Calculated properties

Crystal  Space group  Case  Theory  Remark  Result  experimental value
Ni2MnO4  P-1  -  r2SCAN+U  -  largest atomic moment 3.36 μB; magnetisation 0.81 T; lead of parallel spins over the best other order 20.3 meV per magnetic atom  -
La₂FeVO₆  C2/m  -  r2SCAN+U  -  largest atomic moment 3.47 μB; magnetisation 0.29 T; lead of parallel spins over the best other order -9 meV per magnetic atom  -
GeIr₂O₅  P2₁/c  -  r²SCAN  -  density 10.65 g/cm³; energy above competing phases 96 meV/atom; cohesive energy 5.16 eV/atom; states at Fermi level 0.38 per eV per atom  -
YRuO₄  P2₁/c  -  HSE  -  magnetic moment 0.00 μB/atom  -
Be2Sc3O2N3  Cmc21  -  r²SCAN  -  formation energy -2.41 eV/atom  -
MgMn₃Ge₂  P4mm  -  r²SCAN  -  volume 16.8 Å³/atom  -
LiMgGaAlPbBi  P3m1  -  r²SCAN  -  formation energy -0.11 eV/atom  -
Zn₄B₆O₁₃  I4̄3m  -  the RPA on the bulk modulus (on r2SCAN's orbitals)  -  bulk modulus by the RPA 201 GPa  bulk modulus = 196 GPa (from ultrasonic elastic constants)
BaRuF₅  P2₁/c  -  r²SCAN  the magnetic order is undecided  magnetic moment 0.14 μB/atom  -
Ni₃Sn₄  C2/m  (510) facet, no spin  r²SCAN  -  work function 4.47 eV  -
SrZnAl₂S₅  P2₁/c  -  r²SCAN  -  density 2.81 g/cm³; energy above competing phases 130 meV/atom; cohesive energy 4.21 eV/atom  -
PdTe₂ (palladium ditelluride)  Pa3̄  -  r²SCAN  -  centre of the filled Pd d states -3.60 eV  -